FeAsS (P21/c), shear strain of +4.5% between the [100] and [010] directions / HSE / calculated lowest direct band-gap energy E_dir: 1.769 eV [experimental value: unstrained FeAsS (P21/c): band gap = 0.78 eV]
LiBiO2 (R-3m) / GW (G0W0 from PBE) / calculated lowest direct band-gap energy E_dir: 2.002 eV
ordered Zn0.25Cd0.75O (P-43m), under biaxial strain of -0.5% in the (001) plane / HSE06+D3(BJ)-ATM / calculated lowest direct band-gap energy E_dir: 1.199 eV [experimental value: unstrained Zn0.25Cd0.75O (alloy, Fm-3m): optical gap = 2.8 eV]
Li4AuCuSb2 (R3m), under biaxial strain of +2% in the (0001) plane / PBE0 / calculated lowest direct band-gap energy E_dir: 1.037 eV
BaPbSn2O6 (P4/mmm), under biaxial strain of +1.6% in the (001) plane / GGA-PBE / calculated lowest direct band-gap energy E_dir: 1.217 eV
Al5InN6 (P31m) / r²SCAN / calculated lowest direct band-gap energy E_dir: 3.608 eV
NaLi5P2 (P3m1) / HSE / calculated lowest direct band-gap energy E_dir: 2.418 eV
half-Heusler TiCoSb (F-43m), pressure: 6 GPa / rev-vdW-DF2 / calculated lowest direct band-gap energy E_dir: 1.806 eV
4H-SiC (P63mc), +4.5% biaxial strain in the (0001) plane, other dimensions held / AM05 / calculated lowest direct band-gap energy E_dir: 3.019 eV [experimental value: unstrained SiC (cubic, F-43m): smallest direct gap = 6.0 eV (300 K)]
KBaI3 (P4/mbm) / PBE+D3 / calculated lowest direct band-gap energy E_dir: 3.314 eV
GeSc2S2Te2 (Cm), pressure: 4 GPa / HSE / calculated lowest direct band-gap energy E_dir: 0.843 eV
BiSbSeTe2, two-dimensional structure / HSE03 / calculated lowest direct band-gap energy E_dir: 1.319 eV
Hg5Zn3S7Se (P3m1) / HSE / calculated lowest direct band-gap energy E_dir: 0.411 eV
MnZrO3 (R-3), -1.6% uniaxial strain along [1-100] / GGA-PBEsol / calculated lowest direct band-gap energy E_dir: 1.899 eV
ordered Cd0.25Zn0.75S (P3m1) / HSE06@PBE / calculated lowest direct band-gap energy E_dir: 2.689 eV [experimental value: Cd0.25Zn0.75S (alloy, P63mc): band gap = 3.2 eV (film, optical absorption)]
SiGeC4N8 (P-43m) / HSE / calculated lowest direct band-gap energy E_dir: 5.602 eV
ordered ZnSe0.5Te0.5 (P3m1), under biaxial strain of +1% in the (0001) plane / HSE06@PBE / calculated lowest direct band-gap energy E_dir: 1.370 eV [experimental value: unstrained ZnSe0.5Te0.5 (alloy, F-43m): band gap = 2.12 eV]
Al3PAs2 (P3m1), biaxially strained by +1% in the (0001) plane, cell otherwise fixed / GW (G0W0 from PBE) / calculated lowest direct band-gap energy E_dir: 2.904 eV
AlB2N2P (Cm), -1% uniaxial strain along [001] / r²SCAN / calculated lowest direct band-gap energy E_dir: 2.109 eV
Na3ScF6 (Fm-3m) / GW (G0W0 from PBEsol) / calculated lowest direct band-gap energy E_dir: 9.452 eV
wurtzite CdTe (P63mc), +1% biaxial strain in the (0001) plane / HSE06@PBE / calculated lowest direct band-gap energy E_dir: 1.257 eV [experimental value: CdTe (P63mc): band gap = 1.47 eV (film, UV-Vis absorption)]
SnGe2Si3N8 (C2/m), +3.6% uniaxial strain along [100], other dimensions held / GLLB-SC / calculated lowest direct band-gap energy E_dir: 2.494 eV
In2Al3P2As3 (Cm), +1.6% strain applied along the [001] axis / PBE+D3(BJ) / calculated lowest direct band-gap energy E_dir: 0.947 eV
In2GaAlSe6, two-dimensional structure / HSE / calculated lowest direct band-gap energy E_dir: 1.987 eV
In2Ga3Al3N8 (Pm), biaxially strained by -1.5% in the (001) plane, cell otherwise fixed / HSE06@PBE / calculated lowest direct band-gap energy E_dir: 2.293 eV
Ga5AlN6 (P31m), -1% strain applied along the [11-20] axis / HSE06@PBE / calculated lowest direct band-gap energy E_dir: 3.320 eV
NaInTe2 (I4/mcm), at 1 GPa / HSE06@PBE / calculated lowest direct band-gap energy E_dir: 1.463 eV
PbGeO4 (Cmmm) / HSE / calculated lowest direct band-gap energy E_dir: 0.416 eV
HfGeTe4 (Cmc21) / GGA-PBE / calculated lowest direct band-gap energy E_dir: 0.262 eV
wurtzite CdS (P63mc), on the lattice of HgS / HSEsol / calculated lowest direct band-gap energy E_dir: 1.979 eV [experimental value: unstrained CdS (P63mc): band gap = 2.5 eV]
Mg3SeTe2 (Imm2), under biaxial strain of +0.75% in the (010) plane / HSE06@PBE / calculated lowest direct band-gap energy E_dir: 2.973 eV
InAlAsSb (R3m), keeping the InGaAsSb lattice / PBEsol+D3(BJ) / calculated lowest direct band-gap energy E_dir: 0.214 eV